First-principles data

crystal	symmetry	system	functional	remark	volume [Å3/atom]	expt.
monoclinic Ga3InTeSe2S	Cm, monoclinic	-	r2SCAN+D3(BJ)	-	27	-
trigonal YLa3S6	P3m1, trigonal	-	MACE-MPA-0 (machine-learned potential)	-	26	-
B1 CdO	-	-	HSE06	-	13	volume 12.95 Å³/atom (diffraction)
PbAgBi	P63mc	-	HISS	-	28	-
rhombohedral Bi2CaS4	R-3m, rhombohedral	-	LDA	-	24	-
tetragonal AgTiZr	I4mm, tetragonal	+1% uniaxial strain along [100]	EAM (force field)	-	20	-
Co2AlGa2	P-3m1	-	PBEsol	-	13	-
tetragonal Ni2PtMnN	P4/mmm, tetragonal	-	HSE06	doubtful	12	-